C4H12BrP (P63mc): theory against experiment

Volume: calculated: r2SCAN+rVV10 11.28 Å³/atom | expt.: 11.90 Å³/atom (295 K, diffraction)